Calculated properties

crystal, space group, system, theory, remark, result, measured
orthorhombic HfPtO₄, Cmmm, starting from the P2/m structure, r2SCAN+rVV10, -, calculated minimum direct band gap 0.916 eV, -
tetragonal Ta₅Cr₃, P4/mmm, -, HISS, -, cell volume per atom 15 Å³ per atom, -
tetragonal TaMn₄Al₃, P4/mmm, -, HSE06, doubtful, lowest optical-branch frequency at the BZ center (negative for an imaginary mode) 91.10 cm-1, -
B2 CoGa, -, +3.6% uniaxial strain parallel to [001], PBEsol, -, cell volume per atom 11 Å³ per atom, unstrained CoGa (Pm-3m): volume 11.98 Å³/atom (diffraction)
CuGaO2, Pna21, -, r²SCAN, -, first-shell O bond distance (max.) 2.216 Å, -
trigonal NbTiMoS₆, P3m1, +2% isotropic strain within the (0001) plane, r2SCAN+D3(BJ), "doubtful: the average over energy may be far from the value at the Fermi level itself, and can even change the other way", mean density of states in a window of roughly ±0.2 eV centred on EF 0.486 states/eV per atom, -
tetragonal Cs₂N₃Br, P4/mbm, -, SevenNet-0 (machine-learned potential), -, cell volume per atom 30 Å³ per atom, -
Rh, -, "under uniaxial strain of +2.4% in the [111] direction, other dimensions fixed", LDA, -, mean density of states in a window of roughly ±0.2 eV centred on EF 1.302 states/eV per atom; Fermi-surface average of vF 6.102 10⁵ m/s; energy difference ΔE with respect to the unstrained lattice 14.23 meV per atom; applied uniaxial stress (σ > 0 for tension) 13.51 GPa, -
trigonal Fe₂Co, P-3m1, +1.2% isotropic strain within the (0001) plane, PBEsol, -, lattice parameter a 4.002 Å; unit cell dimension c 2.418 Å; density ρ 8.448 g/cm³; mean nearest-neighbour (NN) spacing 2.418 Å; minimum first-shell distance around Co 2.418 Å; first-shell Co bond distance (max.) 2.443 Å, -
FeAg8, I4/mmm, -, EAM (force field), -, bulk modulus B 116 GPa, -
rhombohedral In₆GaN₇, R3, +2.4% uniaxial strain parallel to [1-100], r²SCAN, -, cell volume per atom 15 Å³ per atom, -
tetragonal Sc₅AgSe₈, I-4, -, HSE06, -, ΔHf -1.7 eV/atom, -
Ir2Co3PtAl2, Pmmm, -, r²SCAN, -, cell volume per atom 13 Å³ per atom, -
tetragonal FeCo₃Ni₁₂, P4/mmm, -, PBEsol+DMFT, -, largest local d moment surviving at long times in the paramagnet 2.482 μ_B; highest instantaneous on-site magnetic moment of the d electrons 2.716 μ_B, -
tetragonal CdHgOTe, P-4, -, MS-PBEl, -, calculated Eg 0.0 eV, -
WMoS₃Te, -, "two-dimensional crystal, ε_biax = +3.2% in plane", GLLB-SC, -, orientationally averaged effective hole mass (harmonic average) 1.541 m0, -